Computed values

## orthorhombic CrO3Y (Pnma, #62), ferromagnetic configuration
HSE results
magnetic moment: 0.6 Bohr magnetons per atom

## orthorhombic BaHfO6PbZr (Pmmm, #47)
GW (G0W0@PBE) results
calculated band gap: 4.1 eV

## Bi2Te3, isolated sheet, biaxial strain ε∥ = +1%
PW91 results
calculated band gap: 0.9 eV

## CPH6F, isolated sheet
HSEsol results
calculated band gap: 5.5 eV

## SiC (Cm)
GGA-PBEsol results
lattice parameter a: 9.948 Å
b-axis length: 2.872 Å
lattice parameter c: 6.231 Å
mass density: 3.011 g/cm³
mean nearest-neighbour distance: 1.780 Å
angle between the a and c axes of the conventional cell: 96.52 °
experiment: SiC (4-layer polytype, P63mc): density = 3.21 g/cm³ (ceramic, sintered, mixed 4H/6H, powder with 0.6 wt% O)

## hexagonal GaInLu2O6 (P-6m2, #187)
HSEsol results
calculated band gap: 3.7 eV

## KBr (Fm-3m), on the lattice of RbBr
GGA-PBE results
calculated smallest direct gap: 4.011 eV
experiment: unstrained KBr (Fm-3m): band gap = 7.4 eV

## orthorhombic HfNbO4 (Pmn21, #31), P = 2 GPa
GGA-PBE results
calculated band gap: 0.0 eV

## zinc-blende GeSn
PET-OMat-S (machine-learned potential) results
VRH shear modulus G: 27.00 GPa
isotropic Young's modulus in the Voigt–Reuss–Hill (VRH) scheme: 67.06 GPa
elastic stiffness c11: 67.46 GPa
elastic stiffness c12: 31.23 GPa
elastic stiffness c44: 35.28 GPa

## rhombohedral As5Ga3In2 (R3m, #160)
PET-OMat-S (machine-learned potential) results
E_f: -0.3 eV/atom

## tetragonal Ba2HfO6Zr (P4/mmm, #123), under uniaxial strain of +0.75% in the [001] direction
r²SCAN results
calculated smallest direct gap: 4.078 eV

## monoclinic O2W (P21/c, #14)
GGA-PBE results
mean density of states in a window of roughly ±0.4 eV centred on EF: 0.203 states/eV per atom

## orthorhombic Al3La2O9Y (Cmmm, #65), P = 3 GPa
GGA-PBEsol results
maximum first-shell bond length around yttrium: 2.634 Å
relative volume change: -1.371 %

## rhombohedral Ga2MgO4 (R3m, #160)
PBEsol+D3 results
remark: doubtful: it includes the strain energy of another functional's geometry
E_f: -2.3 eV/atom

## cubic Cu2NiSb (Fm-3m, #225)
r2SCAN+rVV10 results
calculated band gap: 0.0 eV

## tetragonal Hf2O10Zr3 (I4/mmm, #139), -1% biaxial strain parallel to (001)
PET-OMAD-S (machine-learned potential) results
strain energy: 4.270 meV atom⁻¹
average in-plane stress (tensile positive): -6.486 GPa

## hexagonal GaP (P-6m2, #187)
PET-MAD-S 1.6 (machine-learned potential) results
bulk modulus K: 88 GPa
experiment: GaP (F-43m): bulk modulus = 88.7 GPa

## MgCdSTe (R3m), -0.5% biaxial strain in the (11-20) plane
PBE0@PBE results
calculated band gap: 2.1 eV

## cubic CuO4S (F-43m, #216), P = 1.5 GPa
r²SCAN results
lattice parameter a: 7.741 Å
mass density: 2.285 g/cm³
mean nearest-neighbour distance: 1.531 Å
average distance from the Cu site to its 4 nearest neighbors: 1.893 Å
experiment: CuO4S (chalcocyanite, Pnma) at ambient pressure: density = 3.89 g/cm³ (calculated from the cell, X-ray cell)

## scheelite-type INaO4, -1.5% biaxial strain parallel to (001)
optB88-vdW results
atomic volume: 14 A^3/atom
experiment: unstrained INaO4 (I41/a): volume = 14.18 Å³/atom (diffraction)

## Li8PbO6 (R-3)
PET-MAD-S 1.6 (machine-learned potential) results
atomic volume: 9 A^3/atom
experiment: volume = 9.24 Å³/atom (diffraction)

## trigonal Bi2CrV (P-3m1, #164), +1.6% biaxial strain parallel to (0001)
GGA-PBEsol results
mean density of states in a window of roughly ±0.2 eV centred on EF: 1.020 states/eV per atom
spin polarization P close to the Fermi level: 60.57 %
largest local spin magnetic moment μ_spin: 2.973 μB
strain energy: 3.442 meV atom⁻¹
average in-plane stress (tensile positive): 1.519 GPa

## In3Ga2Al2P7 (R3m)
DFT-LDA results
hole effective mass mh* harmonically averaged over directions: 0.232 m₀

## trigonal Ge3Si3Sn2 (P3m1, #156)
MACE-MPA-0 (machine-learned potential) results
E_f: 0.1 eV/atom